ZnWO4 (space group P2/c); perturbation theory (r2SCAN); electronic permittivity, as AMSET was given it 4.9
Zn2Ba2Sb2O (space group P6_3/mmc); Boltzmann equation in r2SCAN; share of the lattice thermal conductivity that is tunnelling between modes at 300 K by the Boltzmann equation in r2SCAN 4.56 %; ratio of the best direction's lattice thermal conductivity to the worst's at 300 K by the Boltzmann equation in r2SCAN 1.37; lattice thermal conductivity in its worst direction at 300 K by the Boltzmann equation in r2SCAN 2.33 W/(m K); mean width of the phonons, as a share of their frequency, at 300 K by the Boltzmann equation in r2SCAN 1.70 %; mean lattice thermal conductivity at 300 K by the Boltzmann equation in r2SCAN 2.91 W/(m K)
In3CdSb3Te (space group R3m); r2SCAN+rVV10; volume 35 Å³/atom
CuTi4O2(001) surface (space group Cmcm); DFT-r2SCAN; surface energy 1.8 J/m2
Mg16InAl12 (space group I-43m); DFT-r2SCAN; formation energy 0.0 eV/atom
GaLiGe (space group P6_3mc); r2SCAN+rVV10; volume 17 Å³/atom; vs observed: volume = 17.07 Å³/atom (diffraction)
Co5Ge (space group Cmmm); DFT-r2SCAN; calculated band gap 0.0 eV
ZnCd3S4 (space group I-42m); r2SCAN+rVV10; formation energy -0.8 eV/atom
NiMn3Hf2 (space group P6_3/mmc), double counting: fixed, bands: r2scan, kelvin: 600, wavelength: 5000; r2SCAN+DMFT at 600 K with a fixed double counting, paramagnetic, from the conductivity under 0.5 eV; plasma energy of the conductivity under 0.5 eV by DMFT 4.27 eV
wurtzite-stannite copper cadmium tin sulfide; r2SCAN+rVV10; volume 21 Å³/atom
InBa2SbO6 (space group Fm-3m); DFT-r2SCAN; lattice thermal conductivity along a at 300 K by the Boltzmann equation in r2SCAN 5.27 W/(m K); lattice thermal conductivity along b at 300 K by the Boltzmann equation in r2SCAN 5.27 W/(m K); lattice thermal conductivity along c at 300 K by the Boltzmann equation in r2SCAN 5.27 W/(m K); free path beyond which half of the heat is carried at 300 K by the Boltzmann equation in r2SCAN 9.9 nm; mean lattice thermal conductivity with one isotope of each element at 300 K by the Boltzmann equation in r2SCAN 5.28 W/(m K); share of the heat-carrying phonons' scattering that is by four-phonon collisions at 300 K by the Boltzmann equation in r2SCAN 19.0 %
HfVO4 (space group C2/m); Boltzmann equation in r2SCAN+U (remark: without scattering by spins); ratio of the best direction's lattice thermal conductivity to the worst's at 300 K by the Boltzmann equation in r2SCAN+U 1.77; lattice thermal conductivity in its worst direction at 300 K by the Boltzmann equation in r2SCAN+U 5.55 W/(m K); mean lattice thermal conductivity in r2SCAN+U at 300 K 7.47 W/(m K)
HfTaPt6 (space group P63/mmc); r2SCAN, from the optical spectrum; plasma energy of the free electrons 2.46 eV
CaBa3Si2 (space group P2_1/m); optB86b-vdW; formation energy -0.5 eV/atom
Ba3ScCO3F7 (space group Pnma), spin polarization neglected; HSE06+D3; calculated least direct gap 7.21 eV; density 4.77 g/cm³
OsSc4Cl4 (space group C2/c); DFT-r2SCAN; bulk modulus 54 GPa
Bi4GeTe7 (space group P-3m1); phonons at Γ and the response to a field (r2SCAN+rVV10); polar phonon's effective energy 15 meV
Ti4NbN4 (space group C2/m); DFT-r2SCAN; density 5.79 g/cm³; energy above competing phases 110 meV/atom; cohesive energy 6.56 eV/atom; states at Fermi level 0.48 per eV per atom
Mg2Al2Se5 (space group P-3m1); PBEsol, with the gap widened to HSE06's; electronic permittivity with the gap widened to HSE06's 5.6; static permittivity with the gap widened to HSE06's 10.2
CoZrSc2 (space group Pnma); DFT-PBEsol; formation energy -0.2 eV/atom
ZnPdLaSi2(101) surface (space group I-4m2); DFT-r2SCAN; surface energy 1.4 J/m2
Pt3S2 (space group R32); r2SCAN, from the Fermi surface; mean plasma frequency 3.23 eV
Zn4RhNi3 (space group Pmmm); r2SCAN with the coupling to phonons; Sommerfeld coefficient γ in r2SCAN, with any correction for spin-orbit coupling 4.86 mJ/(mol K²)
HfCuGeAs (space group P4/nmm); r2SCAN, for the best-conducting or the mean polarisation (remark: above a zero of ε1 at 1.53 eV that is too damped to count); energy of the lowest plasmon for the best-conducting or the mean polarisation 18.45 eV